DFT results

PBE0 run on titanium(IV) oxide (P41212, tetragonal), at 4.5 gigapascals finished: calculated smallest direct gap = 5.872 eV; vs expt.: TiO2 (anatase, I41/amd) at ambient pressure: smallest direct gap 3.5 eV
r²SCAN+rVV10 run on cobaltous sulfide (P4/nmm, tetragonal), with the lattice vectors of FeS finished: density of states within about 0.2 eV of the Fermi level = 0.648 states/eV per atom, mean Fermi velocity = 3.748 10⁵ m/s, spin polarisation near the Fermi level = 44.55 %, largest spin moment on one atom = 0.487 μB
PET-OMat-S (machine-learned potential) run on iron palladium (P3m1, trigonal) finished: formation energy = 0.01 eV/atom
GGA-PBE run on lutetium chromite (R-3c, rhombohedral) finished: density = 8.494 g/cm³, mean distance to the nearest neighbour = 2.006 Å, lattice constant a = 5.425 Å, lattice constant c = 12.65 Å, mean distance from the Lu site to its 3 nearest neighbours = 2.151 Å
r²SCAN run on GaAl2As2Sb (P3m1) finished: shear modulus (Hill average) = 39.58 GPa, Young's modulus (Hill average) = 98.71 GPa, elastic constant C11 = 123.0 GPa, elastic constant C12 = 37.38 GPa, elastic constant C13 = 32.02 GPa
rev-vdW-DF2 run on Hg2Se3Zn (P3m1, trigonal) finished: calculated band gap = 0.00 eV
LDA+SOC run on GePb3Sn3 (Cm, monoclinic) finished: density of states within about 0.4 eV of the Fermi level = 0.185 states/eV per atom
CHGNet 0.3.0+D3(BJ) (machine-learned potential) run on Ruddlesden-Popper dibarium stannate (I4/mmm, tetragonal), (001) biaxial strain, ε = -3.6% finished: volume = 16.0 Å³/atom; vs expt.: unstrained Ba2SnO4 (I4/mmm): volume 16.17 Å³/atom (diffraction)
r²SCAN+rVV10 run on AlFeLa2O6 (Fm-3m, cubic), at 2.5 gigapascals finished: largest spin moment on one atom = 3.890 μB
DFT-LDA run on tantalum(IV) selenide (P63/mmc, hexagonal) finished: density of states within about 0.2 eV of the Fermi level = 0.770 states/eV per atom
RPBE run on ZrTi3Si4 (Pm) finished: density of states within about 0.2 eV of the Fermi level = 0.330 states/eV per atom
PET-OMat-S (machine-learned potential) run on MnFe7 (P2/m), +2% biaxial strain in the (001) plane finished: energy relative to the unstrained cell = 7.836 meV/atom, mean in-plane stress, positive in tension = 5.384 GPa
GGA-PBEsol run on LiBiTi2O6 (R3), -1.5% biaxial strain in the (0001) plane finished: calculated smallest direct gap = 2.853 eV
r²SCAN run on Br4Cl2Li2Sn (I4/mmm, tetragonal) finished: calculated smallest direct gap = 2.019 eV
GGA-PBE run on HfN4Si2 (Pm, monoclinic) finished: volume = 12.4 Å³/atom
PET-OMat-S+D3(BJ) (machine-learned potential) run on CuScTe2 (P3m1, trigonal), under uniaxial strain of -1% in the [11-20] direction finished: energy relative to the unstrained cell = 0.490 meV/atom, uniaxial stress, positive in tension = -0.621 GPa
GFN1-xTB (tight binding) run on In5P4As (R3m), +1.5% biaxial strain in the (0001) plane finished: volume = 27.3 Å³/atom
GGA-PBEsol run on rutile-type silicon(IV) oxide finished: density = 4.228 g/cm³, mean distance to the nearest neighbour = 1.768 Å, lattice constant a = 4.194 Å, lattice constant c = 2.683 Å, mean distance from the Si site to its 6 nearest neighbours = 1.783 Å; vs expt.: density 4.28 g/cm³ (stishovite, calculated from X-ray cell), a = 4.179, c = 2.665 Å (stishovite, 298 K, X-ray diffraction)
GGA-PBEsol run on N3NbTiZr (P3m1, trigonal) finished: density of states within about 0.2 eV of the Fermi level = 0.394 states/eV per atom
DFT-LDA run on RuNi3Ge2Si2 (Pm) finished: density of states within about 0.2 eV of the Fermi level = 0.246 states/eV per atom
GGA-PBEsol run on cubic caesium lead bromide (Pm-3m, cubic), under uniaxial strain of -3% in the [110] direction finished: volume = 40.1 Å³/atom; vs expt.: unstrained CsPbBr3 (Pm-3m): volume 40.45 Å³/atom (diffraction)
MACE-MPA-0 (machine-learned potential) run on LuO3Y (P3m1, trigonal), ordered, space group P3m1, 33% unlike pairs finished: volume = 13.3 Å³/atom
BLYP run on CRuTi (P-62m, hexagonal), with the lattice vectors of ZrRuC finished: density of states within about 0.2 eV of the Fermi level = 0.704 states/eV per atom
GGA-PBE run on cubic BaPbO3 (Pm-3m) (remark: doubtful) finished: density of states within about 0.2 eV of the Fermi level = 0.147 states/eV per atom